DFT results

At the HSE level, O4 Sn1 Ti1 (space group Cmmm) shows a calculated bandgap energy of 3.5 eV.
According to PBEsol0, Mg2 O6 Si1 Ti1 (space group R3) has a calculated bandgap energy of 6.0 eV.
At the GGA-PBEsol level, P1 Sb1 Si1 Zn1 (space group I212121) shows a calculated bandgap energy of 0.4 eV.
At the HSE level, Al1 Nb1 O8 Sr4 (space group C2/m) shows a calculated bandgap energy of 3.8 eV.
According to GGA-PBEsol, Ir4 Sc1 Sr1 (space group F-43m) ((001)-plane biaxial strain: +1.5%) has a calculated bandgap energy of 0.0 eV.
According to r²SCAN, Li2CO3 (space group C2/m) has a calculated bandgap energy of 5.1 eV. Measurements on Li2CO3 (C2/c) find an optical gap of 7.5 eV (roughly, between 7.1 and 7.6 eV by the onset's assumed shape, at 295 K, by reflection electron energy loss spectroscopy).
At the HSE06@PBE level, Ag2 Bi1 I1 Pb1 (space group P3m1) shows a calculated bandgap energy of 0.6 eV.
According to DFT-LDA, Re1 Se4 Ti1 (space group P-6m2) (under 1.5 GPa) has a calculated bandgap energy of 0.0 eV.
According to GGA-PBE, Al1 Ga1 O3 (space group Cm) (applied [001]–[010] shear of +3.6%) has a calculated bandgap energy of 2.9 eV. Experiment gives Al1 Ga1 O3 (alloy, R-3c) a band gap of 6.45 eV (film, XPS energy-loss onset).
At the DFT-LDA level, ordered Sc0.25Ga0.5Al0.25N (space group P-42m) (under 16 GPa) shows a calculated bandgap energy of 3.0 eV.
According to r²SCAN, silica (space group Fddd) ((001)-plane biaxial strain: +1%) has a calculated bandgap energy of 6.3 eV. Experimentally, unstrained SiO2 (amorphous) has a band gap of 8.9 eV (approximate).
According to HSE06@PBE, Ge1 N4 Si2 (space group Cc) has a calculated bandgap energy of 5.0 eV.
According to GW (G₀W₀@PBEsol), ordered Ga0.5Al0.5P0.5Sb0.5 (space group Pmm2) (remark: doubtful: the step to a band edge, which was taken from another method's bands, may not hold here) has a calculated bandgap energy of 0.9 eV.
At the HSE06@PBE level, Sn3Ge3Si6N16 (space group P1) shows a calculated bandgap energy of 4.0 eV.
According to DFT-LDA, Ba2SnTiO6 (space group Amm2) has a calculated bandgap energy of 2.1 eV.
At the GGA-PBE level, Na2Te (space group Fm-3m) shows a calculated bandgap energy of 2.1 eV.
According to HSE06@PBE, ordered Si0.5Ge0.5 (space group Cm) ((001)-plane biaxial strain: +1.6%) has a calculated bandgap energy of 0.9 eV. Experimentally, Si0.5Ge0.5 (alloy, amorphous) has an optical gap of 1.43 eV (film, hydrogenated a-Si,Ge:H, about 50 at.% Ge, magnetron sputtered, Tauc plot).
According to r²SCAN, Sr3HfSnO7 (space group I4mm) has a calculated bandgap energy of 3.8 eV.
At the HSE06@PBE level, GeSiO4 (space group P21) (on the lattice of SnSiO4) shows a calculated bandgap energy of 6.1 eV.
According to GW (G₀W₀@PBE), w-BN (space group P63mc) has a calculated bandgap energy of 6.7 eV. Experiment gives BN (hexagonal, P63/mmc) a band gap of 6.5 eV (approximate).
At the WC level, La1 Na1 O6 Zr2 (space group P4/mmm) shows a calculated bandgap energy of 3.1 eV.
According to r²SCAN, Bi1 K1 Mg1 (space group P4/nmm) has a calculated bandgap energy of 1.0 eV. Experiment gives Bi1 K1 Mg1 (P4/nmm) a band gap of 0.02 eV (single crystal, 5.2 K, scanning tunnelling spectroscopy).
At the DFT-LDA level, ordered NbTi3Si3.5Ge0.5 (space group Pmmm) (applied [100]–[010] shear of +1.5%) shows a calculated bandgap energy of 0.0 eV.
At the rSCAN level, TaHfW2N4 (space group Pmm2) (Pmm2 order with 44% unlike pairs) shows a calculated bandgap energy of 0.0 eV.